Computed values

HSE predicts that tetragonal NiCu₃(100) surface (space group I4/mmm) (5.3 Å slab) has a calculated E_gap of 0.0 eV. Experiment gives bulk Cu0.75Ni0.25 (alloy, Fm-3m) a band gap of 0 eV (metallic, no gap).
r2SCAN+rVV10 predicts that trigonal CaAlSiH(112̄0) surface (space group P3m1) (8.2 Å slab) has a calculated E_gap of 0.7 eV.
HSE12 predicts that tetragonal SrRhCoAs₂(100) surface (space group I4̄m2) (7.8 Å slab) has a calculated E_gap of 0.0 eV.
HSE gives V11Co (space group Immm) a calculated E_gap of 0.0 eV.
LDA gives the (100) surface of Ti5AlPb2 (space group I4/mcm) (10.6 Å film) a calculated E_gap of 0.0 eV.
LDA predicts that CaY2Au2AgIn3 (space group Imm2) has a calculated E_gap of 0.0 eV.
GGA-PBEsol predicts that tetragonal Hf₈Al(100) surface (space group I4/mmm) (9.4 Å slab) has a calculated E_gap of 0.0 eV.
evGW@r2SCAN gives Föppl-structure lithium peroxide a calculated E_gap of 7.1 eV. As measured, it has an optical gap of 3.0 eV (powder, 295 K, UV/Vis diffuse reflectance).